formula & symmetry & case & experiment & functional & net magnetic moment [μB per atom] \\
\hline
BaMnNiAs2 & I-4m2 & spins up-up-down & - & BEEF-vdW & 0.2 \\
CoNi & Pmma, No. 51 & - & CoNi (alloy, Fm-3m): saturation moment per atom 1.235 μB (magnetic induction) & DFT (PBEsol) & 1.2 \\